First-principles data

Experiment gives Ca2Fe2O5 (Pnma) a volume of 12.46 Å³/atom (300 K, diffraction). At the r²SCAN+U level, orthorhombic calcium iron oxide Ca2Fe2O5 (Pbam, #55) shows a volume of 12 Å³/atom.

Measurements on Ca3SnO (Pm-3m) find a volume of 22.59 Å³/atom (diffraction). According to r²SCANh, antiperovskite Ca3SnO has a volume of 22 Å³/atom.

At the r²SCAN+rVV10 level, rhombohedral sodium aluminum tin phosphide NaAlSnP2 (R3m, #160) shows a volume of 23 Å³/atom.

According to HSE06, tetragonal cesium niobium nitride CsNbN2 (I-42d, #122) has a volume of 21 Å³/atom.

According to r²SCANh, GdHf3Ti8O23F (P1) has a volume of 12 Å³/atom.

According to r²SCAN, tetragonal V8Si9As7 (P4mm, #99) has a volume of 14 Å³/atom.

According to r²SCAN, cubic hafnium rhodium boride HfRh3B (Pm-3m, #221) has a volume of 14 Å³/atom.

According to r²SCAN+rVV10, triclinic Li16Zn8Al16Se37S2 (P1, #1) has a volume of 23 Å³/atom.